DFT results

[HISS] intermetallic TaNbMoMn(1 1 0) slab (space group P4mm), 8.8 Å thick film (remark: doubtful: the cells may be in different spin or electronic states, so their differences needn't come from the stated change): E_vac − EF = 4.7 eV
[PET-OMat-S (machine-learned potential)] V4Fe5Ga (space group P4/mmm): modulus of rigidity (Hill average) = 66.11 GPa, Hill-averaged Young's modulus = 177.0 GPa, C11 = 239.4 GPa, C12 = 158.3 GPa, C13 = 149.2 GPa, C33 = 249.4 GPa
[hybrid DFT (HSE06)] intermetallic BaZnIn(0 1 0) slab (space group C2/m), 10.0 Å thick film: E_vac − EF = 3.0 eV
[DFT (PBEsol)] VO2 (space group I4/m), (100) surface, 10.0 Å film: DOS within ~0.2 eV of EF = 0.405 states/eV per atom, spin polarisation near the Fermi level = 96.11 %, maximum local spin moment = 0.997 μ_B
[PET-OMat-S (machine-learned potential)] Fe7Si (space group I4/mmm), (100) surface, 9.8 Å film: surface energy γ = 2.4 J/m²
[PBEsol+DMFT] Ba₂ScRuO₆ (barium scandium ruthenium oxide) (space group Fm3̄m) (remark: not the ground state): highest long-lived on-site d-electron moment in the paramagnetic (PM) phase = 2.333 μ_B, largest unscreened (instantaneous) d-shell local moment = 2.653 μ_B
[r2SCAN+rVV10] MgCuP (magnesium copper phosphide) (space group P6̄2m), (101̄0) facet, 21.7 Å thick film: electron affinity = 2.9 eV
[r2SCAN-L] intermetallic RuRh₂NiAl₄ (space group P4mm), neutral Rh vacancy (8-fold site), simulation box of 32 atoms: DOS within ~0.4 eV of EF = 0.359 states/eV per atom
[MGGAC] ordered LaZnSi₀.₅Ge₀.₅ (space group C2/m): DOS within ~0.4 eV of EF = 0.561 states/eV per atom
[TPSSh] SnGeSi10 (space group Pmm2), P substituting for Si (site 8 of 10), 1 in 20 (remark: doubtful): net μ_spin per cell = 0.249 μ_B, maximum local spin moment = 0.004 μ_B
[r2SCAN+D3(BJ)] VZr₂S₄Te₂ (space group Cm), two-dimensional (2D) nanosheet, 2 layers thick (remark: doubtful): E_vac − EF = 5.7 eV
[DFT (PBEsol)] AgAlO₂ (silver aluminium oxide) (space group Pna2₁), (1 0 0) facet, 10.7 Å thick film: calculated bandgap energy = 0.5 eV [experimental value: bulk AgAlO2 (Pna21): band gap = 2.83 eV]